DFT results

Within r2SCAN, ordered Ge1.5Si1.5N4 [Pm] ([001] axis strained by +1%, remaining dimensions unchanged) is found to have a calculated Eg^dir of 3.676 eV.
WMoS2Se2 [P3m1] was studied in HSE06@PBE, where its calculated Eg^dir equals 1.672 eV. In experiments on WMoS2Se2 (alloy, P63/mmc), the optical gap is 1.74 eV (nanostructure, UV-Vis absorbance).
HfF2Br2 [Cmmm] was studied in HSE06@PBE, where its calculated Eg^dir equals 4.051 eV.
Within PBEsol, CdPO3 [R3] (under uniaxial strain of -1.2% in the [0001] direction) is found to have a calculated Eg^dir of 1.631 eV.
Within PBEsol, ordered Zr0.25Ti0.75O2 [Cm] is found to have a calculated Eg^dir of 2.591 eV.
Within PW91, Sr2ZrTiO6 (strontium zirconium titanium oxide) [P4/mmm] is found to have a calculated Eg^dir of 2.134 eV.
Within PBE0@PBE, matlockite-type SrFCl [P4/nmm] is found to have a calculated Eg^dir of 8.142 eV.
Na2Mg2CS [P4mm] was studied in PBE, where its calculated Eg^dir equals 0.901 eV.